Calculated properties

compound & symmetry & functional & directionally averaged coefficient of linear thermal expansion at 300 K from HSE06 within the full quasiharmonic approximation [10⁻⁶/K] & expt. \\
\hline
MoMgCa2O6 & P21/c, no. 14 & fully quasi-harmonic phonons in HSE06 (with r2SCAN's k-mesh correction) & 11.0 & - \\
chalcopyrite lithium gallium telluride & - & fully quasi-harmonic phonons in HSE06 (with r2SCAN's k-mesh correction) & 12.9 & linear thermal expansion coefficient = 9.8 10⁻⁶/K (chalcopyrite, 303 to 563 K, variable-temperature powder XRD) \\